{"formula": "Cu5In", "sg": "C2/m", "case": "-1.5% biaxial strain in the (001) plane", "xc": "r²SCAN+SOC", "theoretical band gap [eV]": 0.0}
{"formula": "NaZn4As3", "sg": "R-3m", "xc": "DFT (PBEsol)", "density [g/cm³]": 5.339, "mean distance to the nearest neighbour [Å]": 2.535, "lattice constant a [Å]": 4.115, "lattice constant c [Å]": 32.41, "mean distance from the Zn site to its first shell of neighbours [Å]": 2.512, "lab value": "a = 4.169, c = 32.86 Å (200 K, diffraction)"}
{"formula": "Cl", "sg": "P21/c", "xc": "r²SCAN+D3(BJ)", "lattice constant a [Å]": 3.883, "lattice constant b [Å]": 3.983, "density [g/cm³]": 2.156, "mean distance to the nearest neighbour [Å]": 2.014, "β of the conventional cell [°]": 117.0, "shortest distance from Cl to its first shell of neighbours [Å]": 2.014, "lab value": "Cl2 (solid, Cmce): density 2.03 g/cm³ (solid state)"}
{"formula": "CuSeO3", "sg": "P21/m", "xc": "DFT (r2SCAN)", "net magnetic moment [μB per atom]": 0.2, "lab value": "CuSeO3 (Pnma): saturation moment per atom 0.14 μB (powder, magnetometry)"}